We ran HSE06 on Rb2ThAu2S4 (space group C2/m) and found that its calculated band gap is 1.77 eV. We ran vdW-DF2 on V2GaC (space group R3m) and found that its N(E) within ~0.2 eV of E_F is 0.625 states/eV per atom and its mean carrier speed at the Fermi energy is 2.771 10⁵ m/s. We ran r²SCAN on K2HOCl (space group P21/m) (uniaxial strain ∥ [001]: +1%) and found that its frequency of the lowest Γ-point optical mode (negative values denote imaginary frequencies) is 56.92 cm^-1, its ⟨ε_∞⟩ is 2.273 and its directionally averaged long-wavelength refractive index is 1.508. We ran rVV10 on Sn2O3 (space group C2/m) ((001) in-plane biaxial strain of +2%, no out-of-plane cell relaxation) and found that its total energy per atom referenced to zero strain is 5.407 meV per atom and its average of the two in-plane principal stresses (tension taken as positive) is 2.531 GPa. We ran PET-OMat-S (machine-learned potential) on BaSrCoNiO6 (space group F-43m) and found that its volume per atom is 12.3 Å3/atom. We ran HSE06 on LaNiSi2 (space group R-3m) (constrained to the SrNiSi2 lattice) and found that its frequency of the lowest Γ-point optical mode (negative values denote imaginary frequencies) is 118.4 cm^-1. We ran r²SCAN+SOC on BaCu2 (space group P6/mmm) and found that its N(E) within ~0.2 eV of E_F is 0.424 states/eV per atom and its mean carrier speed at the Fermi energy is 5.309 10⁵ m/s. We ran PET-MAD-S 1.6 (machine-learned potential) on Mg2Hg2ZnS5 (space group R3m) and found that its G_Hill is 18.78 GPa, its Hill-averaged Young's modulus is 50.95 GPa, its c11 is 87.13 GPa, its c12 is 45.34 GPa, its c13 is 41.17 GPa and its c33 is 104.6 GPa. We ran r²SCAN on BaLaZn2Sb2 (space group P-3m1) and found that its ab-plane electron-phonon resistivity at 300 K is 102.2 μΩ cm, its c-axis resistivity due to electron-phonon scattering at 300 K is 100.3 μΩ cm, its total EPC strength λ is 0.660 and its electron MFP at 300 K is 2.672 nm. We ran GAM on GaAl4P5 (space group R3m) and found that its volume per atom is 20.5 Å3/atom. We ran vdW-DF on CsCuF5 (space group Immm) and found that its frequency of the lowest Γ-point optical mode (negative values denote imaginary frequencies) is 66.86 cm^-1. When CaAg2SiS4 (space group I222) is calculated with PBEsol (remark: doubtful), the ε_s is 16.7. When Bi2S3 (space group R-3c) (uniaxial strain ∥ [0001]: +0.8%) is calculated with PBEsol, the volume per atom is 27.2 Å3/atom. As measured, unstrained Bi2S3 (Pnma) has a volume of 25.11 Å³/atom (diffraction). We ran PBEsol on Ca4PAsO (space group I4mm) and found that its CBM effective mass is 0.27 m0. We ran HSE06 on Sn3AuN (space group Pm-3m) (remark: doubtful) and found that its N(E) within ~0.2 eV of E_F is 0.619 states/eV per atom. When Nb4Ag3 (space group P6/mmm) is calculated with r²SCAN, the N(E) within ~0.2 eV of E_F is 0.895 states/eV per atom. We ran r²SCAN on Ga4NAs3 (space group Pmm2) (constrained to the Ga4NP3 lattice) and found that its frequency of the lowest Γ-point optical mode (negative values denote imaginary frequencies) is 63.61 cm^-1. We ran r²SCAN on NaPt2Te3 (space group R-3m) and found that its volume per atom is 28.2 Å3/atom. We ran HSE12s on 4H-Ge (space group P63/mmc) (+2.4% equibiaxial strain in (11-20)) and found that its calculated lowest direct band-gap energy E_dir is 0.233 eV, its total energy per atom referenced to zero strain is 15.19 meV per atom and its average of the two in-plane principal stresses (tension taken as positive) is 4.311 GPa. We ran HSE06 on Mn2HfGeN4 (space group Cm) (remark: not the ground state) and found that its net spin moment is 1.25 Bohr magnetons per atom. We ran LDA on RuB (space group Immm) and found that its N(E) within ~0.2 eV of E_F is 0.307 states/eV per atom and its mean carrier speed at the Fermi energy is 6.229 10⁵ m/s. When β-InSe (space group P63/mmc) is calculated with RS-DDH, the calculated band gap is 1.27 eV. When InSe (P63/mmc) is measured, the band gap is 1.34 eV (12 K, photoluminescence). We ran HSE06 on BaCdCu2P2 (space group P-3m1) and found that its K_0 is 76 GPa. We ran HSE06 on Mg2Zn2S3Te (space group Amm2) (at p = 1 GPa) and found that its volume per atom is 23.2 Å3/atom. We ran r²SCAN+rVV10 on ScSnSbTe4 (space group R3m) (uniaxial strain ∥ [0001]: -2%) and found that its calculated lowest direct band-gap energy E_dir is 0.467 eV. When InAl3As3N (space group Pm) is calculated with PBEsol, the N(E) within ~0.2 eV of E_F is 0.104 states/eV per atom. We ran optB88-vdW on HfTi2Ag3 (space group P4/mmm) (remark: doubtful: it includes the strain energy of another functional's geometry) and found that its formation enthalpy is 0.08 eV atom⁻¹. When Ge3Si5 (space group R3m) is calculated with LDA (remark: doubtful: it includes the strain energy of another functional's geometry), the formation enthalpy is 0.01 eV atom⁻¹. We ran PET-MAD-S 1.6 (machine-learned potential) on SrZnOS (space group P63mc) (remark: without LO-TO splitting) and found that its highest Γ-point phonon frequency is 597 cm^-1. When CaMg2P2 (space group P-3m1) is calculated with DD-PBE0, the calculated band gap is 2.07 eV. We ran PBEsol on wurtzite CdO (space group P63mc) (uniaxial strain ∥ [1-100]: -1%) and found that its total energy per atom referenced to zero strain is 0.235 meV per atom and its uniaxial stress σ (positive in tension) is -0.434 GPa. We ran HSE06 on ScAlN2 (space group P4/mmm) (at p = 4.5 GPa) and found that its relative volume variation is -1.823 %.